chromium diboride (CrB₂) (No. 194), in the WB₂ lattice by MACE-MPA-0 (machine-learned potential) → elastic constant C44 118.5 GPa, Poisson's ratio (Hill average) 0.011, longitudinal speed of sound in a polycrystal 7.380 km/s, transverse speed of sound in a polycrystal 5.191 km/s, elastic Debye temperature 797.1 K [measured: unstrained CrB2 (P6/mmm): Poisson's ratio = 0.206 (single crystal, 300 K, rectangular parallelepiped resonance), Debye temperature = 570 K (calorimetric, low temperature, acoustic modes only convention, low-temperature heat capacity)]
ZnNiPCl (No. 119) by MACE-MPA-0 (machine-learned potential) → elastic constant C44 7.27 GPa, Poisson's ratio (Hill average) 0.430
YScAlN₃ (No. 156) by PET-OMAD-S (machine-learned potential) → elastic constant C44 115.8 GPa, Poisson's ratio (Hill average) 0.252, longitudinal speed of sound in a polycrystal 8.384 km/s, transverse speed of sound in a polycrystal 4.829 km/s, elastic Debye temperature 713.3 K
TaNb₅N₆ (No. 156) by MACE-MPA-0 (machine-learned potential) → elastic constant C44 41.29 GPa, Poisson's ratio (Hill average) 0.410, longitudinal speed of sound in a polycrystal 5.971 km/s, transverse speed of sound in a polycrystal 2.335 km/s, elastic Debye temperature 336.0 K
WMoS₂Te₂ (No. 187) by PBE+D3(BJ) (remark: doubtful) → elastic constant C44 28.24 GPa, Poisson's ratio (Hill average) 0.229
yttrium cobaltite (YCoO₃) (No. 161) by SevenNet-0 (machine-learned potential) → elastic constant C44 14.80 GPa, Poisson's ratio (Hill average) 0.306, longitudinal speed of sound in a polycrystal 3.240 km/s, transverse speed of sound in a polycrystal 1.712 km/s, elastic Debye temperature 254.0 K
GeSi9 (R3m) by PET-OMAD-S (machine-learned potential) → elastic constant C44 44.31 GPa, Poisson's ratio (Hill average) 0.258, Vickers hardness (empirical estimate) 7.466 GPa, longitudinal speed of sound in a polycrystal 7.539 km/s, transverse speed of sound in a polycrystal 4.306 km/s, elastic Debye temperature 522.5 K
Al₂PAs (No. 115) by PET-OMAD-S+D3(BJ) (machine-learned potential) → elastic constant C44 50.71 GPa, Poisson's ratio (Hill average) 0.293, Vickers hardness (empirical estimate) 5.764 GPa, longitudinal speed of sound in a polycrystal 6.436 km/s, transverse speed of sound in a polycrystal 3.481 km/s, elastic Debye temperature 418.8 K
ScMgBiSb (No. 129) by PET-OMat-S (machine-learned potential) → elastic constant C44 20.10 GPa
Sn₂SbBr (No. 187) by DFT (PBEsol) → elastic constant C44 21.01 GPa, Poisson's ratio (Hill average) 0.324, longitudinal speed of sound in a polycrystal 3.151 km/s, transverse speed of sound in a polycrystal 1.609 km/s, elastic Debye temperature 171.2 K
Ga₄Al₃N₇ (No. 160) by PET-OMat-S (machine-learned potential) → elastic constant C44 99.54 GPa, Poisson's ratio (Hill average) 0.235, Vickers hardness (empirical estimate) 17.22 GPa, longitudinal speed of sound in a polycrystal 8.271 km/s, transverse speed of sound in a polycrystal 4.866 km/s, elastic Debye temperature 716.1 K
PtGe₄ (No. 125) by MACE-MPA-0 (machine-learned potential) → elastic constant C44 22.91 GPa
CsTe2O6 (R-3m) by MACE-MPA-0 (machine-learned potential) (remark: doubtful) → elastic constant C44 47.82 GPa, Poisson's ratio (Hill average) 0.313, longitudinal speed of sound in a polycrystal 5.566 km/s, transverse speed of sound in a polycrystal 2.906 km/s, elastic Debye temperature 381.2 K
HfNbN2 (P4/mmm), on the lattice of HfZrN2 by PET-OMat-S (machine-learned potential) → elastic constant C44 68.55 GPa, Poisson's ratio (Hill average) 0.303, longitudinal speed of sound in a polycrystal 5.849 km/s, transverse speed of sound in a polycrystal 3.110 km/s, elastic Debye temperature 453.4 K
W₇Ta (No. 115) by PET-OMat-S (machine-learned potential) → elastic constant C44 86.97 GPa, Poisson's ratio (Hill average) 0.312, longitudinal speed of sound in a polycrystal 4.847 km/s, transverse speed of sound in a polycrystal 2.531 km/s, elastic Debye temperature 330.1 K
rutile NbO2 (P42/mnm) by PET-OMat-S (machine-learned potential) → elastic constant C44 81.61 GPa, Poisson's ratio (Hill average) 0.321, longitudinal speed of sound in a polycrystal 7.962 km/s, transverse speed of sound in a polycrystal 4.091 km/s, elastic Debye temperature 591.2 K [measured: NbO2 (I41/a): Debye temperature = 597 K (from elastic constants, from low-temperature ultrasonic elastic constants); NbO2 (tetragonal, I41/a): Poisson's ratio = 0.318 (298 K, Hill average from single-crystal constants, ultrasonic pulse), longitudinal speed of sound = 7.832 km/s (296 K, Hill average from single-crystal constants, ultrasonic pulse), transverse speed of sound = 4.041 km/s (296 K, Hill average from single-crystal constants, ultrasonic pulse)]
Ni3In5Al (P3m1) by MACE-MPA-0 (machine-learned potential) → elastic constant C44 34.59 GPa
YSi₂NbO₈ (No. 82) by SevenNet-l3i5 (machine-learned potential) → elastic constant C44 53.85 GPa
fluorite-type cobalt disilicide (No. 225) by DFT (PBE) → elastic constant C44 86.42 GPa, Poisson's ratio (Hill average) 0.336, longitudinal speed of sound in a polycrystal 7.330 km/s, transverse speed of sound in a polycrystal 3.644 km/s, elastic Debye temperature 520.2 K [measured: C44 = 84 GPa (single crystal, 298 K, ultrasonic), Debye temperature = 510 K]
KNa₂AgO₂ (No. 107) by MACE-MPA-0 (machine-learned potential) → elastic constant C44 1.06 GPa, Poisson's ratio (Hill average) 0.401
La2FeAlO6 (P4/mmm) by CHGNet 0.3.0 (machine-learned potential) → elastic constant C44 81.08 GPa, Poisson's ratio (Hill average) 0.299, longitudinal speed of sound in a polycrystal 6.556 km/s, transverse speed of sound in a polycrystal 3.510 km/s, elastic Debye temperature 514.5 K
NiPtAl₃ (No. 156) by SevenNet-l3i5 (machine-learned potential) → elastic constant C44 42.91 GPa
Hg₂SeTe (No. 115) by Stillinger-Weber (force field) → elastic constant C44 19.80 GPa, Poisson's ratio (Hill average) 0.345, longitudinal speed of sound in a polycrystal 2.881 km/s, transverse speed of sound in a polycrystal 1.403 km/s, elastic Debye temperature 149.6 K
B1 vanadium monocarbide by DFT (PBEsol) → elastic constant C44 200.4 GPa, Poisson's ratio (Hill average) 0.217, longitudinal speed of sound in a polycrystal 10.31 km/s, transverse speed of sound in a polycrystal 6.197 km/s, elastic Debye temperature 990.8 K [measured: Poisson's ratio = 0.22 (298 K)]